Computed values

α-cristobalite GeO2 (P41212) / DFT-PBEsol (remark: doubtful) / volume: 14.9 Å³ per atom; vs experiment: GeO2 (P42/mnm): volume 9.26 Å³/atom (diffraction)
Pt3NiGeSi3 (Pm), at 16 GPa / DFT-PBEsol / volume: 13.5 Å³ per atom